First-principles data

With MACE-MPA-0 (machine-learned potential), we obtain for D03 Mg3Pr (remark: not the ground state) a shear modulus (Hill average) of 26.24 GPa, a Young's modulus (Hill average) of 64.17 GPa, an elastic constant C11 of 61.22 GPa, an elastic constant C12 of 27.21 GPa, an elastic constant C44 of 35.10 GPa and a Poisson's ratio (Hill average) of 0.223. With SevenNet-0 (machine-learned potential), we obtain for CdMgAl4O8 (space group F-43m) a shear modulus (Hill average) of 67.44 GPa, a Young's modulus (Hill average) of 179.4 GPa, an elastic constant C11 of 225.8 GPa, an elastic constant C12 of 151.3 GPa, an elastic constant C44 of 100.3 GPa and a highest zone-centre vibration of the computed cell of 815.7 cm⁻¹. Calculations on tetragonal CrFeV2 (space group P4/mmm, #123) with SevenNet-l3i5 (machine-learned potential) yield a shear modulus (Hill average) of 56.56 GPa, a Young's modulus (Hill average) of 148.8 GPa, an elastic constant C11 of 251.2 GPa, an elastic constant C12 of 115.0 GPa, an elastic constant C13 of 83.39 GPa and an elastic constant C33 of 176.3 GPa. Calculations on rhombohedral As3Ga2In2Sb (space group R3m, #160) with MACE-MPA-0 (machine-learned potential) yield a shear modulus (Hill average) of 23.31 GPa, a Young's modulus (Hill average) of 60.73 GPa, an elastic constant C11 of 88.40 GPa, an elastic constant C12 of 35.20 GPa, an elastic constant C13 of 29.53 GPa and an elastic constant C33 of 96.92 GPa. Calculations on Hf2SiGeO8 (space group P-1) with MACE-MPA-0+D3(BJ) (machine-learned potential) yield a shear modulus (Hill average) of 115.3 GPa, a Young's modulus (Hill average) of 293.4 GPa, a highest zone-centre vibration of the computed cell of 818.9 cm⁻¹, an energy of mixing from Hf3GeO8 and Si3GeO8 in the C2/m structure of 55.71 meV/atom, a Poisson's ratio (Hill average) of 0.273 and a longitudinal speed of sound in a polycrystal of 6.879 km/s. Calculations on Co3Ni (space group P4/mmm) with MEAM (force field) yield a shear modulus (Hill average) of 87.86 GPa, a Young's modulus (Hill average) of 229.8 GPa, an elastic constant C11 of 331.8 GPa, an elastic constant C12 of 107.4 GPa, an elastic constant C13 of 157.6 GPa and an elastic constant C33 of 283.6 GPa. Calculations on monoclinic Co5Fe2 (space group C2/m, #12) with PET-OMat-S (machine-learned potential) yield a shear modulus (Hill average) of 62.71 GPa, a Young's modulus (Hill average) of 168.0 GPa, a Poisson's ratio (Hill average) of 0.340, a longitudinal speed of sound in a polycrystal of 5.460 km/s, a transverse speed of sound in a polycrystal of 2.689 km/s and an elastic Debye temperature of 402.8 K. Calculations on cubic As3Li4PZn4 (space group P-43m, #215) with MACE-MPA-0 (machine-learned potential) yield a shear modulus (Hill average) of 35.70 GPa, a Young's modulus (Hill average) of 90.12 GPa, a highest zone-centre vibration of the computed cell of 333.9 cm⁻¹, an energy of mixing from LiZnP and LiZnAs in the F-43m structure of 1.286 meV/atom, a Poisson's ratio (Hill average) of 0.262 and a longitudinal speed of sound in a polycrystal of 5.045 km/s. Calculations on monoclinic Al3As2BiGa3Sb3 (space group Cm, #8) with PET-MAD-S 1.6 (machine-learned potential) yield a shear modulus (Hill average) of 31.41 GPa, a Young's modulus (Hill average) of 78.95 GPa, a highest zone-centre vibration of the computed cell of 326.3 cm⁻¹ and an energy of mixing from GaAlSbBi and GaAlSbAs in the R3m structure of 1.121 meV/atom. Calculations on Pt with DFT (PBEsol) yield a shear modulus (Hill average) of 65.27 GPa, a Young's modulus (Hill average) of 182.1 GPa, an elastic constant C11 of 358.8 GPa, an elastic constant C12 of 253.3 GPa and an elastic constant C44 of 75.25 GPa. Experimentally, it has a shear modulus of 63.12 GPa (298 K, quasi-isotropic), a Young's modulus of 167 GPa (293 K), a C11 of 346.7 GPa (single crystal, 300 K), a C12 of 251 GPa (cubic, single crystal, 298 K) and a C44 of 77 GPa (extrapolated to 0 K). With PET-OMAD-S (machine-learned potential), we obtain for Al10As2Sb3P5 (space group Pm) a shear modulus (Hill average) of 34.00 GPa, a Young's modulus (Hill average) of 87.46 GPa, a highest zone-centre vibration of the computed cell of 432.2 cm⁻¹ and an energy of mixing from Al5AsSb4 and Al5AsP4 in the R3m structure of 32.81 meV/atom. With MACE-MPA-0 (machine-learned potential), we obtain for orthorhombic AlCsOS (space group Imma, #74) a shear modulus (Hill average) of 25.98 GPa, a Young's modulus (Hill average) of 65.20 GPa, a highest zone-centre vibration of the computed cell of 924.7 cm⁻¹, a Poisson's ratio (Hill average) of 0.255, a longitudinal speed of sound in a polycrystal of 4.722 km/s and a transverse speed of sound in a polycrystal of 2.708 km/s. With MACE-MPA-0 (machine-learned potential), we obtain for Cs2AgInBrCl5 (space group I4mm) a shear modulus (Hill average) of 8.34 GPa, a Young's modulus (Hill average) of 22.19 GPa, a highest zone-centre vibration of the computed cell of 252.9 cm⁻¹, an energy of mixing from Cs2AgInBr6 and Cs2AgInCl6 in the Fm-3m structure of 3.008 meV/atom, a Poisson's ratio (Hill average) of 0.330 and a longitudinal speed of sound in a polycrystal of 2.893 km/s. Calculations on monoclinic Ge5PbSi3Sn (space group Cm, #8) with PET-OMAD-S (machine-learned potential) yield a shear modulus (Hill average) of 30.63 GPa, a Young's modulus (Hill average) of 78.55 GPa, a highest zone-centre vibration of the computed cell of 378.4 cm⁻¹, an energy of mixing from Sn2Si3Ge5 and Pb2Si3Ge5 in the Imm2 structure of 0.862 meV/atom, a Poisson's ratio (Hill average) of 0.282 and a longitudinal speed of sound in a polycrystal of 4.370 km/s. With PET-OMat-S (machine-learned potential), we obtain for triclinic AuGe2PtSn6 (space group P1, #1) a shear modulus (Hill average) of 18.98 GPa, a Young's modulus (Hill average) of 51.09 GPa, a highest zone-centre vibration of the computed cell of 150.2 cm⁻¹ and an energy of mixing from PtAuSn8 and PtAuGe8 in the C222 structure of 10.50 meV/atom. With MACE-MPA-0 (machine-learned potential), we obtain for triclinic GeHfN4O2Si2 (space group P1, #1) a shear modulus (Hill average) of 37.12 GPa, a Young's modulus (Hill average) of 97.33 GPa, a highest zone-centre vibration of the computed cell of 912.4 cm⁻¹, an energy of mixing from GeSiN2O and HfSiN2O in the Cm structure of 40.59 meV/atom, a Poisson's ratio (Hill average) of 0.311 and a longitudinal speed of sound in a polycrystal of 5.328 km/s. Calculations on Sr3Zn6Sb2As4 (space group C2/m) with PET-OMAD-S (machine-learned potential) yield a shear modulus (Hill average) of 27.18 GPa, a Young's modulus (Hill average) of 69.88 GPa, a highest zone-centre vibration of the computed cell of 210.0 cm⁻¹, an energy of mixing from SrZn2Sb2 and SrZn2As2 in the P-3m1 structure of 8.855 meV/atom, a Poisson's ratio (Hill average) of 0.285 and a longitudinal speed of sound in a polycrystal of 3.986 km/s. With MACE-MPA-0 (machine-learned potential), we obtain for monoclinic CdO4Zn3 (space group Cm, #8) a shear modulus (Hill average) of 31.16 GPa and a Young's modulus (Hill average) of 85.65 GPa. Calculations on rhombohedral BiLi4O12TaV2 (space group R3, #146) with MACE-MPA-0 (machine-learned potential) yield a shear modulus (Hill average) of 48.71 GPa, a Young's modulus (Hill average) of 124.8 GPa, an elastic constant C11 of 170.3 GPa, an elastic constant C12 of 61.58 GPa, an elastic constant C13 of 53.15 GPa and an elastic constant C33 of 179.3 GPa. With PET-OMat-S (machine-learned potential), we obtain for Sn5Si2Ge3 (space group R3m) a shear modulus (Hill average) of 24.97 GPa, a Young's modulus (Hill average) of 63.07 GPa, an elastic constant C11 of 76.03 GPa, an elastic constant C12 of 26.15 GPa, an elastic constant C13 of 25.86 GPa and an elastic constant C33 of 92.30 GPa. Calculations on trigonal MoN2W (space group P3m1, #156) with PET-OMAD-S (machine-learned potential) yield a shear modulus (Hill average) of 64.70 GPa, a Young's modulus (Hill average) of 179.9 GPa, an elastic constant C11 of 306.1 GPa, an elastic constant C12 of 197.8 GPa, an elastic constant C13 of 255.9 GPa and an elastic constant C33 of 619.2 GPa. With SevenNet-l3i5 (machine-learned potential), we obtain for orthorhombic GaInLi2O4 (space group C2221, #20) a shear modulus (Hill average) of 28.94 GPa, a Young's modulus (Hill average) of 76.43 GPa and a highest zone-centre vibration of the computed cell of 655.1 cm⁻¹. With SevenNet-0 (machine-learned potential), we obtain for NbTaV2O8 (space group Pm) a shear modulus (Hill average) of 52.64 GPa, a Young's modulus (Hill average) of 138.7 GPa and a highest zone-centre vibration of the computed cell of 737.5 cm⁻¹. With PET-OMAD-S (machine-learned potential), we obtain for CuPt-ordered AlInP2 a shear modulus (Hill average) of 33.90 GPa, a Young's modulus (Hill average) of 88.09 GPa, an elastic constant C11 of 124.9 GPa, an elastic constant C12 of 50.20 GPa, an elastic constant C13 of 42.80 GPa and an elastic constant C33 of 136.9 GPa.